Computed values

1. Sn7Nb12O44 in P-1: r2SCAN meta-GGA V/N 12.2 Å^3/atom
2. Pb2Sc5Zr2N6 in P63/mmc: r2SCAN+rVV10 V/N 14.3 Å^3/atom
3. Y11W12O45(BO3) in Cm: r2SCAN+U V/N 12.7 Å^3/atom
4. AlTaO4 in I41md: HSE06 hybrid DFT V/N 10.3 Å^3/atom; vs expt.: AlTaO4 (C2/m): volume 11.73 Å³/atom (diffraction)
5. CaNiRuB2 in I-4m2: r2SCAN meta-GGA V/N 13.7 Å^3/atom
6. Rb2HgSe2 in C2/m: r2SCAN+rVV10 V/N 39.6 Å^3/atom
7. Ba2ZnO3 in Immm: r2SCAN+rVV10 V/N 17.4 Å^3/atom; vs expt.: Ba2ZnO3 (C2/c): volume 17.36 Å³/atom (diffraction)
8. Y9Co8Al7 in Pm: r2SCAN meta-GGA V/N 19.0 Å^3/atom
9. YTa7O19 in P-6c2: r2SCAN meta-GGA V/N 12.3 Å^3/atom
10. Zn2In2GaAs3Te2 in C2: r2SCAN+rVV10 V/N 27.0 Å^3/atom
11. TlOCN in Ima2: r2SCAN meta-GGA V/N 17.7 Å^3/atom
12. Ni4Ga3Ge4 in R3m: r2SCAN meta-GGA V/N 14.5 Å^3/atom
13. HfTi2Ta2C4As in P63/mmc: GGA-PBEsol V/N 11.9 Å^3/atom
14. Rb2CuTaTe4 in Fddd: r2SCAN+rVV10 V/N 36.1 Å^3/atom
15. Cs3Ta2As4O12Cl in R-3: r2SCAN meta-GGA V/N 20.0 Å^3/atom
16. BeSi4O9 in Ccc2: PBE0 V/N 12.7 Å^3/atom
17. Na3LiSn2O6 in C2/m: r2SCAN meta-GGA V/N 11.5 Å^3/atom
18. cubic BaF2: r2SCAN meta-GGA V/N 19.8 Å^3/atom; vs expt.: volume 19.86 Å³/atom (diffraction)
19. hexagonal ReB2 in P63/mmc: r2SCAN meta-GGA V/N 9.1 Å^3/atom; vs expt.: volume 9.08 Å³/atom (diffraction)
20. Rb2GeTe3O12 in P-31m, no spin: r2SCAN+U V/N 16.3 Å^3/atom
21. RbTlCa2Re2O10 in P4/nmm: r2SCAN meta-GGA V/N 18.9 Å^3/atom
22. Ca8HgGe15O40 in Cm: r2SCANh V/N 10.9 Å^3/atom
23. NaFeS2 in P-4m2: r2SCAN+rVV10 V/N 22.5 Å^3/atom; vs expt.: NaFeS2 (I222): volume 22.84 Å³/atom (diffraction)
24. HfTaRu2 in Fm-3m: r2SCAN meta-GGA V/N 16.2 Å^3/atom